Crystal	Space group	System	Theory	Remark	Highest-frequency Γ mode without LO–TO splitting [cm^-1]	experimental value
CsHgSe	#63	-	DFT-PBEsol	without LO-TO splitting	147	-
AgHgH3	#221	-	PET-MAD-S 1.6 (machine-learned potential)	without LO-TO splitting	1226	-
InGaAl4N6	#156	-	PET-OMat-S (machine-learned potential)	without LO-TO splitting	821	-
rutile SnO2	#136	+3% biaxial strain in the (001) plane, other dimensions held	DFT (LDA)	without LO-TO splitting	682	unstrained SnO2 (rutile, P42/mnm): highest zone-centre phonon = 777 cm⁻¹ (single crystal, B2g mode)
CdBe3Se2Te2	#6	-	PET-OMAD-S (machine-learned potential)	without LO-TO splitting	524	-
In4Al4P4Sb3As	#160	-	DFT-PBE	without LO-TO splitting	405	-
alpha2-Ti3Al	-	+2.4% shear strain between [0001] and [1-100]	DFT (r2SCAN)	without LO-TO splitting	323	-
Al2CoCu	#123	-	DFT-PBEsol	without LO-TO splitting	363	-
GaAlSb2	R3m	+1% biaxial strain in the (0001) plane	PET-MAD-S 1.6 (machine-learned potential)	without LO-TO splitting	316	-
MgCrO2	#123	-	MACE-MPA-0 (machine-learned potential)	not the ground state; without LO-TO splitting	713	-
Ta3Mo	#123	-1.5% biaxial strain in the (001) plane	EAM (force field)	without LO-TO splitting	205	-
PdAu	#166	+2.4% biaxial strain in the (0001) plane	EAM (force field)	without LO-TO splitting	172	-
rhombohedral BaTiO3	-	-	RPBE	without LO-TO splitting	567	highest zone-centre phonon = 522 cm⁻¹ (single crystal, Raman scattering)
Sr2HfTiO6	#38	-	DFT-PBEsol	without LO-TO splitting	782	-
Ta2O5	#65	-3% uniaxial strain along [100]	DFT-PBE	without LO-TO splitting	843	-
Cu2In2S3Se	C2	+1% uniaxial strain along [010]	PET-OMAD-S+D3(BJ) (machine-learned potential)	without LO-TO splitting	323	-